First-principles data

At the DFT-r2SCAN level, Ir3Co4Ag in Cm shows a density of states within about 0.2 eV of the Fermi level of 0.728 states/eV per atom, a spin polarisation near the Fermi level of -22.59 % and a largest spin moment on one atom of 2.115 μB.
At the rev-vdW-DF2 level, trigonal Hf3S2Se2Te2 in #156 (applied [1-100]–[0001] shear of +1.8%) shows a density of states within about 0.2 eV of the Fermi level of 0.244 states/eV per atom, an energy relative to the unstrained cell of 0.281 meV/atom and a shear stress of 0.193 GPa.
According to DFT-PBEsol, trigonal CaYLi2Pb2 in #164 (with the lattice vectors of CaYLi2Sn2) has a density of states within about 0.2 eV of the Fermi level of 0.453 states/eV per atom.
At the DFT-HSE06 level, cubic NaAc2OsSe6 in #225 shows a density of states within about 0.2 eV of the Fermi level of 0.799 states/eV per atom.
At the BLYP level, orthorhombic WAu3 in #59 (uniaxially strained by +0.75% along [010]) shows a density of states within about 0.2 eV of the Fermi level of 1.239 states/eV per atom, an energy relative to the unstrained cell of 0.347 meV/atom and a uniaxial stress, positive in tension of 0.796 GPa.
At the DFT-PBEsol level, orthorhombic NiGe (uniaxially strained by -1% along [001]) shows a density of states within about 0.2 eV of the Fermi level of 0.268 states/eV per atom, an energy relative to the unstrained cell of 0.608 meV/atom and a uniaxial stress, positive in tension of -1.351 GPa.
At the DFT-PBEsol level, tetragonal Mn7CuN2 in #123 (remark: doubtful: the cell isn't fully relaxed) shows a density of states within about 0.2 eV of the Fermi level of 0.988 states/eV per atom, a spin polarisation near the Fermi level of -31.08 % and a largest spin moment on one atom of 2.676 μB.
At the revTPSS level, trigonal SrHg5Bi4 in #164 shows a density of states within about 0.2 eV of the Fermi level of 0.386 states/eV per atom.
At the DFT-PBEsol level, monoclinic FeCo3Au3 in #8 shows a density of states within about 0.2 eV of the Fermi level of 0.823 states/eV per atom, a spin polarisation near the Fermi level of -62.33 % and a largest spin moment on one atom of 2.737 μB.
According to DFT-PBEsol, cubic Sn3CdS4 in #221 (-2.4% (001) biaxial strain, out-of-plane dimension fixed) has a density of states within about 0.2 eV of the Fermi level of 0.162 states/eV per atom, an energy relative to the unstrained cell of 16.53 meV/atom and a mean in-plane stress, positive in tension of -4.678 GPa.
At the DFT-r2SCAN level, TaW2B4 in Immm (+2.25% shear strain between [100] and [010]) shows a density of states within about 0.2 eV of the Fermi level of 0.293 states/eV per atom, an energy relative to the unstrained cell of 4.088 meV/atom and a shear stress of 5.923 GPa.
According to DFT-r2SCAN, hexagonal Sc4C2SbAs in #187 (ε_biax = +1% in the (11-20) plane) has a density of states within about 0.2 eV of the Fermi level of 0.262 states/eV per atom, an energy relative to the unstrained cell of 1.484 meV/atom and a mean in-plane stress, positive in tension of 1.700 GPa.
According to r²SCAN+rVV10, orthorhombic Rh2Sn3Pb in #42 has a density of states within about 0.2 eV of the Fermi level of 0.388 states/eV per atom.
According to LAK, trigonal TiTaNbN3 in #156 has a density of states within about 0.2 eV of the Fermi level of 0.444 states/eV per atom.
According to LAK, tetragonal NbRu4Al3 in #123 has a density of states within about 0.2 eV of the Fermi level of 0.492 states/eV per atom.
At the AM05 level, monoclinic SrCaPd2Al4Si2 in #5 shows a density of states within about 0.2 eV of the Fermi level of 0.299 states/eV per atom.
According to DFT-PBEsol, hexagonal UFe3B2 in #191 (ε_biax = +4.5% in the (0001) plane) has a density of states within about 0.2 eV of the Fermi level of 0.977 states/eV per atom, an energy relative to the unstrained cell of 62.47 meV/atom and a mean in-plane stress, positive in tension of 19.67 GPa.
At the HSEsol level, tetragonal Bi2S2Te in #139 shows a density of states within about 0.2 eV of the Fermi level of 0.267 states/eV per atom.
According to vdW-DF, tetragonal Nb2CoZn in #123 has a density of states within about 0.2 eV of the Fermi level of 0.828 states/eV per atom and a mean Fermi velocity of 2.983 10⁵ m/s.
At the AM05 level, tetragonal Fe3Pt in #123 shows a density of states within about 0.2 eV of the Fermi level of 0.942 states/eV per atom, a mean Fermi velocity of 2.615 10⁵ m/s, a spin polarisation near the Fermi level of -61.24 %, a largest spin moment on one atom of 2.781 μB and an energy relative to the P2/m structure of -23.81 meV/atom. In the lab, Fe3Pt (Pm-3m) shows an ordered moment of 2.7 μB (for Fe).
At the DFT-r2SCAN level, Ta3C4 in Immm (on the lattice of Ta3B4) (remark: doubtful: a control may not isolate what it is meant to, or may not be quite as described) shows a density of states within about 0.2 eV of the Fermi level of 0.370 states/eV per atom.
According to DFT-HSE06, tetragonal Fe2NiZnP in #123 (remark: not the ground state) has a density of states within about 0.2 eV of the Fermi level of 0.272 states/eV per atom, a spin polarisation near the Fermi level of -33.47 % and a largest spin moment on one atom of 2.856 μB.
According to LAK, Ni2In-type MnFeGe in #194 has a density of states within about 0.2 eV of the Fermi level of 0.694 states/eV per atom, a spin polarisation near the Fermi level of -48.35 % and a largest spin moment on one atom of 3.652 μB.
At the DFT-r2SCAN level, AgSn2InTe4 in P2/m (+3% biaxial strain in the (100) plane) shows a density of states within about 0.2 eV of the Fermi level of 0.365 states/eV per atom, an energy relative to the unstrained cell of 9.877 meV/atom and a mean in-plane stress, positive in tension of 1.810 GPa.
According to revTPSS, monoclinic Zr3Pt2Si4 in #12 has a density of states within about 0.2 eV of the Fermi level of 0.293 states/eV per atom.
At the DFT-PBEsol level, UPd2Al3 in P6/mmm (remark: not the ground state) shows a density of states within about 0.2 eV of the Fermi level of 1.429 states/eV per atom, a spin polarisation near the Fermi level of 70.57 % and a largest spin moment on one atom of 1.969 μB. In experiments on UPd2Al3 (P6/mmm), the ordered moment is 0.85 μB (hexagonal, for U).
According to r²SCAN+rVV10, monoclinic CoPtTi2Si4 in #6 has a density of states within about 0.2 eV of the Fermi level of 0.535 states/eV per atom.
At the DFT-PBEsol level, hexagonal MnFe3 in #194 (remark: doubtful) shows a density of states within about 0.2 eV of the Fermi level of 0.955 states/eV per atom, a spin polarisation near the Fermi level of -23.55 %, a shear modulus (Hill average) of 187.5 GPa, a Young's modulus (Hill average) of 447.7 GPa, an elastic constant C11 of 518.3 GPa and an elastic constant C12 of 160.5 GPa.
At the MS-PBEl level, hexagonal WC in P-6m2 shows a density of states within about 0.2 eV of the Fermi level of 0.141 states/eV per atom.
At the DFT-PBEsol level, rhombohedral CaLa2IrO6 in #148 shows a density of states within about 0.2 eV of the Fermi level of 0.502 states/eV per atom, a spin polarisation near the Fermi level of -84.81 %, a shear modulus (Hill average) of 43.55 GPa, a Young's modulus (Hill average) of 116.8 GPa, an elastic constant C11 of 216.8 GPa and an elastic constant C12 of 110.4 GPa.
At the HSE12 level, MgMnRh2 in Fm-3m (remark: not the ground state) shows a density of states within about 0.2 eV of the Fermi level of 0.372 states/eV per atom, a spin polarisation near the Fermi level of 13.57 % and a largest spin moment on one atom of 4.297 μB.
According to DFT-PBEsol, a sheet of Hf4Se3Te5 (+1.5% biaxial strain in its plane) has a density of states within about 0.2 eV of the Fermi level of 0.232 states/eV per atom, an energy relative to the unstrained cell of 2.748 meV/atom and a mean in-plane stress, positive in tension of 0.861 N/m.